Calculations on RbNiInCl6 (P312) with DFT-PBEsol yield a largest atomic spin magnetic moment of 1.459 μ_B.

Calculations on Sr2MgRhO6(100) surface (I4/m) (film 8.3 angstroms in thickness) with DFT-HSE06 (remark: not the ground state) yield a largest atomic spin magnetic moment of 1.121 μ_B.

With N12-SX, we obtain for Ag2FeCuAs2O8 (P-4) a largest atomic spin magnetic moment of 3.591 μ_B.

With DFT-HSE06, we obtain for Pb substituting for Li in LiMnO2 (Fddd) (1 in 8) (remark: doubtful: two programs disagree under PBEsol) a largest atomic spin magnetic moment of 4.415 μ_B.

Calculations on K substituting for Sr in CsSrBi (P4/nmm) (1 in 8) with DFT-PBEsol yield a largest atomic spin magnetic moment of 0.084 μ_B.

Experiment gives NaCoF3 (Pnma) an ordered moment of 2.89 μB (for Co, 4 K, powder neutron diffraction). Calculations on orthorhombic perovskite NaCoF3 with DFT-PBEsol (remark: not the ground state) yield a largest atomic spin magnetic moment of 2.619 μ_B.

Calculations on monoclinic Ba2CoSi2O7 with MGGAC yield a largest atomic spin magnetic moment of 2.724 μ_B.

With DFT-r2SCAN, we obtain for the (100) surface of NiSeO3 (Pnma) (11.7 Å film) (remark: not the ground state) a largest atomic spin magnetic moment of 1.708 μ_B.

As measured, KFeO2 (Pbca) has an ordered moment of 3.91 μB (for Fe). Calculations on KFeO2 (I-42d) with vdW-DF-cx yield a largest atomic spin magnetic moment of 3.535 μ_B.

Calculations on a two-dimensional (2D) nanosheet of Mn3PtS8 (R-3m) (2-layer) with DFT (LDA) yield a largest atomic spin magnetic moment of 2.954 μ_B.

In experiments on Cu2MnSiS4 (Pmn21), the ordered moment is 4.1 μB (for Mn, 2 K, neutron powder diffraction). With DFT-r2SCAN, we obtain for Cu2MnSiS4 (Pmn21) a largest atomic spin magnetic moment of 4.320 μ_B.

Calculations on PrNiON (Pmmm) with DFT-PBEsol yield a largest atomic spin magnetic moment of 1.506 μ_B.

With PBEsol+U, we obtain for ZnMnSiO5 (P-1) (remark: not the ground state) a largest atomic spin magnetic moment of 3.108 μ_B.

Calculations on BaInVF6 (P3m1) with r²SCAN+D3(BJ)-ATM yield a largest atomic spin magnetic moment of 1.633 μ_B.

With DFT-PBEsol, we obtain for Cs2CuMnCl6(100) surface (I4/mmm) (film 7.2 angstroms in thickness) a largest atomic spin magnetic moment of 3.648 μ_B.

Calculations on Sr2CuP2O8 (C2/m) with optB88-vdW (remark: not the ground state) yield a largest atomic spin magnetic moment of 0.126 μ_B.

Experimentally, NiMoO4 (C2/m) has an ordered moment of 1.62 μB (for Ni, 1.5 K, neutron powder diffraction). With optB88-vdW, we obtain for α-NiMoO4 (C2/m) a largest atomic spin magnetic moment of 1.533 μ_B.

Calculations on a Li(Mn) center in CsMnAs (P4/nmm) (sublattice concentration 1/8) with SOGGA11 yield a largest atomic spin magnetic moment of 3.347 μ_B.

When Cs2NaFeCl6 (Fm-3m) is measured, the ordered moment is 3.4 μB (for Fe, 1.5 K, neutron powder diffraction). With r²SCAN+rVV10, we obtain for elpasolite Cs2NaFeCl6 a largest atomic spin magnetic moment of 4.072 μ_B.

Calculations on V2TiO5 (Cmcm) with DFT-HSE06 yield a largest atomic spin magnetic moment of 1.631 μ_B.

With DFT-PBEsol, we obtain for a neutral V(Rb) center in Rb2NaMnH6 (P-3m1) (supercell of 60 atoms) (remark: doubtful: differences from other cells or methods may come from unequal k-meshes, smearings or other settings) a largest atomic spin magnetic moment of 1.876 μ_B.

Calculations on the (001) surface of AgNiO2 (C2/c) (9.9 Å film) with HSE12 yield a largest atomic spin magnetic moment of 1.020 μ_B.

With optB88-vdW, we obtain for CrAl (Fd-3m) a largest atomic spin magnetic moment of 1.875 μ_B.

With DFT-PBEsol, we obtain for InMnBr3 (Pnma) a largest atomic spin magnetic moment of 4.424 μ_B.